{"compound": "Ba2Ge", "space_group": "Pnma", "method": "GGA-PBE", "longest distance from Ba to its first shell of neighbours [Å]": 3.649}
{"compound": "Ba₂O₆ScTa", "space_group": "Pmm2", "method": "GGA-PBEsol", "electron effective mass [m_e]": 0.47}
{"compound": "BaO₆PbTi₂", "space_group": "I4mm", "method": "GGA-PBEsol", "static dielectric constant": 228.5}
{"compound": "FeCoNi2", "space_group": "Fm-3m", "method": "GGA-PBE", "density of states within about 0.2 eV of the Fermi level [states/eV per atom]": 1.838, "mean Fermi velocity [10⁵ m/s]": 1.928, "spin polarisation near the Fermi level [%]": -82.73, "largest spin moment on one atom [μB]": 2.824}
{"compound": "BSi₂Ti₆", "space_group": "P6̄2m", "system": "+1% (0001) biaxial strain", "method": "GGA-PBE", "lattice constant a [Å]": 6.856, "lattice constant c [Å]": 3.288, "density [g/cm³]": 4.394, "mean distance to the nearest neighbour [Å]": 2.511, "shortest distance from B to its first shell of neighbours [Å]": 2.320, "longest distance from B to its first shell of neighbours [Å]": 2.320, "lab value": "unstrained BSi2Ti6 (P-62m): a = 6.803, c = 3.337 Å (polycrystal, 295 K, X-ray diffraction)"}
{"compound": "ordered Zn₀.₂₅Hg₀.₇₅Se", "space_group": "P4̄3m", "method": "PET-OMat-S (machine-learned potential)", "longitudinal speed of sound in a polycrystal [km/s]": 3.082, "transverse speed of sound in a polycrystal [km/s]": 1.537, "elastic Debye temperature [K]": 167.3}
{"compound": "CFe₂Zn₂", "space_group": "Cmcm", "method": "GGA-PBE", "volume [Å³/atom]": 10.9}
{"compound": "InGaPAs", "space_group": "R3m", "method": "GGA-PBE", "volume [Å³/atom]": 25.1}
{"compound": "In2O3", "space_group": "C2/m", "method": "GGA-PBEsol", "shortest distance from In to its first shell of neighbours [Å]": 2.063, "longest distance from In to its first shell of neighbours [Å]": 2.306}
{"compound": "O₆TiZr₂", "space_group": "Immm", "method": "r2SCANh", "calculated band gap [eV]": 2.95}
{"compound": "Bi2O2Se", "space_group": "I4/mmm", "method": "MACE-MPA-0 (machine-learned potential)", "bulk modulus [GPa]": 88}
{"compound": "Bi₃Sb₅", "space_group": "R3m", "method": "r2SCAN+D4", "remark": "doubtful: the k-points may have missed a band edge, or a crossing of bands", "calculated band gap [eV]": 0.16}
{"compound": "WMo3Se2Te6", "space_group": "Cm", "method": "rev-vdW-DF2", "remark": "doubtful", "electron effective mass [m_e]": 0.53}
{"compound": "ordered BaZr₀.₅Ti₀.₅O₃", "space_group": "Amm2", "method": "GGA-PBEsol", "volume [Å³/atom]": 13.9}
{"compound": "C₃SiTa₂Zr₂", "space_group": "R3m", "method": "LDA", "formation energy [eV/atom]": -0.71}
{"compound": "AlB₅N₃P₃", "space_group": "Cm", "system": "-2.4% (001) biaxial strain", "method": "GFN1-xTB (tight binding)", "remark": "doubtful", "hole mass (harmonic mean over directions) [m_e]": 0.504}
{"compound": "AlN", "space_group": "Fm-3m", "method": "GGA-PBE", "mean electronic relative permittivity": 5.182, "lab value": "AlN (P63mc): electronic permittivity 4.6"}
{"compound": "Ca2MgPdCd", "space_group": "Imm2", "method": "GGA-PBE", "formation energy [eV/atom]": -0.44}
{"compound": "Co₂OTe", "space_group": "P3m1", "method": "GGA-PBEsol", "magnetic moment [μB/atom]": 0.65}
{"compound": "ordered PtIn₁.₅Ga₀.₅", "space_group": "P4̄m2", "method": "PET-OMAD-S (machine-learned potential)", "volume [Å³/atom]": 20.6}
{"compound": "C₅GePb₄", "space_group": "R3m", "method": "LDA", "density of states within about 0.2 eV of the Fermi level [states/eV per atom]": 0.387}
{"compound": "Ag₃Al₅", "space_group": "P4/mmm", "method": "r²SCAN", "density of states within about 0.2 eV of the Fermi level [states/eV per atom]": 0.326}
{"compound": "CNNbTi", "space_group": "P4/mmm", "method": "GGA-PBE", "formation energy [eV/atom]": -1.12}
{"compound": "SbCl3", "system": "sheet", "method": "LDA", "electron effective mass [m_e]": 0.66}
{"compound": "ordered Sn₁.₅Si₀.₅C", "space_group": "P3m1", "system": "pressure: 4 GPa", "method": "rVV10", "density of states within about 0.2 eV of the Fermi level [states/eV per atom]": 0.290}
{"compound": "PtTaRu2", "space_group": "Fm-3m", "method": "GGA-PBE", "lowest optical phonon at the zone centre (negative if imaginary) [cm⁻¹]": 101.0}
{"compound": "Cs₃GaO₃", "space_group": "C2/m", "method": "GGA-PBEsol", "formation energy [eV/atom]": -1.62}
{"compound": "C₃GeSn₄", "space_group": "P3m1", "method": "GGA-PBEsol", "density of states within about 0.2 eV of the Fermi level [states/eV per atom]": 0.258}
{"compound": "MoN₂Nb", "space_group": "P3̄m1", "system": "+2% (0001) biaxial strain", "method": "AM05", "volume [Å³/atom]": 10.5}
{"compound": "ordered KSn₀.₅Ge₀.₅Cl₃", "space_group": "Pm", "system": "+0.75% (100) biaxial strain", "method": "r²SCAN", "electron effective mass [m_e]": 1.77}
{"compound": "TaTiW₂", "space_group": "Pmmm", "method": "LDA (VWN)", "density of states within about 0.2 eV of the Fermi level [states/eV per atom]": 1.254, "mean Fermi velocity [10⁵ m/s]": 4.415}
{"compound": "γ-N₅P₃", "system": "+2.4% (001) biaxial strain", "method": "PBE0@PBE", "calculated band gap [eV]": 4.80, "lab value": "N5P3 (amorphous): optical gap 5.1 eV (film, approximate value)"}